At the HSEsol level, SnIrMn (space group F-43m) (remark: in its own antiferromagnetic order) shows a net magnetic moment of 0.0 μB per atom.
According to RPBE, Heusler MnCo2Si has a net magnetic moment of 1.2 μB per atom. In the lab, it shows a saturation moment per atom of 1.25 μB (L2_1 Heusler).
At the LDA level, L21 AlHfNi2 shows a net magnetic moment of 0.0 μB per atom.
At the r2SCAN level, β-AuTi3 (remark: in its own antiferromagnetic order) shows a net magnetic moment of 0.0 μB per atom.
According to PBE, TiBr2 (space group P-3m1) (remark: in its own antiferromagnetic order) has a net magnetic moment of 0.0 μB per atom.
At the r2SCAN+D4 level, Heusler MnRu2Si (remark: in its own antiferromagnetic order) shows a net magnetic moment of 0.0 μB per atom.
At the r2SCAN level, NaCl-type CeN shows a net magnetic moment of 0.3 μB per atom.
According to HSE06, Fe3Y (space group R-3m) has a net magnetic moment of 1.9 μB per atom. Experiment gives Fe3Y (R-3m) a saturation moment per atom of 1.25 μB.
According to PBEsol, CrP4 (space group C2/c) has a net magnetic moment of 0.0 μB per atom.
According to SCAN, A15 PbNb3 has a net magnetic moment of 0.0 μB per atom.
According to MS2, CuCdSe2O6 (space group P2_1/c) (remark: in its own antiferromagnetic order) has a net magnetic moment of 0.0 μB per atom.
At the vdW-DF-cx level, EuKSiS4 (space group P2_1) shows a net magnetic moment of 0.9 μB per atom.
According to revPBE, θ-Fe3C has a net magnetic moment of 1.4 μB per atom. Experimentally, it has a saturation moment per atom of 1.2 μB (cementite, 291 K, average per Fe atom at 18 C).
At the rev-vdW-DF2 level, FeBr2 (space group P-3m1) (remark: in its own antiferromagnetic order) shows a net magnetic moment of 0.0 μB per atom. As measured, it has a saturation moment per atom of 1.416 μB (in a saturating field, 4.2 K, magnetization above the metamagnetic transition at 3.15 T).
According to RPBE, Fe14Y2B (space group P4_2/mnm) has a net magnetic moment of 1.9 μB per atom. Measurements on it find a saturation moment per atom of 1.79 μB (tetragonal R2Fe14B, 77 K).
According to revTPSS, O'3-NaNiO2 (space group C2/m) has a net magnetic moment of 0.2 μB per atom.
According to PBE+D3, corundum-type V2O3 (space group R-3c) (remark: in its own antiferromagnetic order) has a net magnetic moment of 0.0 μB per atom.
According to r2SCAN0, shandite-type Sn2Co3S2 has a net magnetic moment of 0.4 μB per atom. As measured, it has a saturation moment per atom of 0.1412 μB (single crystal, 50 K, saturation magnetisation from M-H loop).
According to vdW-DF2, TiEuO3 (space group Pm-3m) (remark: in its own antiferromagnetic order) has a net magnetic moment of 0.0 μB per atom. In experiments on TiEuO3 (perovskite, slightly tetragonal at low temperature, I4/mcm), the saturation moment per atom is 1.346 μB (powder, SQUID magnetometry).
According to r2SCAN+D3, hexagonal Laves phase Os2La has a net magnetic moment of 0.0 μB per atom.
At the SCAN level, AlSc2 (space group P6_3/mmc) shows a net magnetic moment of 0.3 μB per atom.
According to r2SCAN+D3, hausmannite (Mn3O4) (remark: D3 may have made this false; in its own antiferromagnetic order) has a net magnetic moment of 0.0 μB per atom. When it is measured, the saturation moment per atom is 0.264 μB (body-centred tetragonal).
At the r2SCAN+D3 level, AlFe (space group Pm-3m) (remark: in its own antiferromagnetic order) shows a net magnetic moment of 0.0 μB per atom.
According to PBE+D3, Rh2Sm (space group Fd-3m) (remark: 4f moments left out) has a net magnetic moment of 0.0 μB per atom. As measured, it has a saturation moment per atom of 0.177 μB (cubic Laves).
At the PBE+D3 level, FeV2O4 (space group Fd-3m) (remark: D3 may have made this false) shows a net magnetic moment of 0.0 μB per atom. As measured, FeV2O4 (Fd-3m) has a saturation moment per atom of 0.151 μB (spinel, 4 K).
According to optB86b-vdW, Heusler Ni2MnSn (space group Fm-3m) has a net magnetic moment of 1.0 μB per atom. When it is measured, the saturation moment per atom is 1.01 μB (L21).
According to rev-vdW-DF2, Ti2LiO4 spinel has a net magnetic moment of 0.0 μB per atom.
At the PBE level, A15 V3Ga (space group Pm-3n) shows a net magnetic moment of 0.2 μB per atom.
According to HSE06+D3, W18O49 (space group P2/m) has a net magnetic moment of 0.0 μB per atom.
According to revPBE+D3, magnesiochromite (Cr2MgO4) (remark: in its own antiferromagnetic order) has a net magnetic moment of 0.0 μB per atom.
According to r2SCAN+rVV10, AlB2-type VB2 (space group P6/mmm) has a net magnetic moment of 0.0 μB per atom.
According to r2SCAN+rVV10, Ni3P (space group I-4) has a net magnetic moment of 0.0 μB per atom.